Simulation summary

ZrNbMn₂Ge₂ in P4mm, tetragonal, in the ZrNbV₂Ge₂ lattice
functional: LDA
density of states within about 0.2 eV of the Fermi energy: 0.678 states/eV per atom
DOS spin polarization near EF: 15.45 %
maximum site-projected spin moment: 2.103 Bohr magnetons

ThPb in P4/mmm, tetragonal
functional: WC
density of states within about 0.2 eV of the Fermi energy: 0.766 states/eV per atom
average electron speed at the Fermi level: 4.277 10⁵ m/s

Ge₂SnSe₂Te₂ in C2/m, monoclinic, in the Ge₂PtSe₂Te₂ lattice
functional: HSE06
density of states within about 0.2 eV of the Fermi energy: 0.249 states/eV per atom

Ba₂Pt₄In₃Ga in P-4m2, tetragonal
functional: TM
remark: doubtful
density of states within about 0.2 eV of the Fermi energy: 0.625 states/eV per atom

L12 trinickel aluminide, uniaxial ε_[111] = +1.6%, ε⊥ = 0
functional: r²SCAN
density of states within about 0.2 eV of the Fermi energy: 0.588 states/eV per atom
average electron speed at the Fermi level: 3.105 10⁵ m/s
DOS spin polarization near EF: -64.69 %
maximum site-projected spin moment: 0.331 Bohr magnetons
experimental value: unstrained Ni3Al (cubic Cu3Au type (L1_2), Pm-3m): ordered moment = 0.075 μB (for Ni, magnetisation)

FeCo₃Ni₄ in Immm, orthorhombic, in the FePt₃Ni₄ lattice
functional: MS-B86bl
density of states within about 0.2 eV of the Fermi energy: 0.880 states/eV per atom
DOS spin polarization near EF: -61.24 %
maximum site-projected spin moment: 3.070 Bohr magnetons

UAgAl in P6₃/mmc, hexagonal
functional: LDA
density of states within about 0.2 eV of the Fermi energy: 1.575 states/eV per atom
DOS spin polarization near EF: 36.44 %
maximum site-projected spin moment: 2.302 Bohr magnetons

HfRu2TiN2 in Pm, on the lattice of HfZr2TiN2
functional: r²SCAN
density of states within about 0.2 eV of the Fermi energy: 0.253 states/eV per atom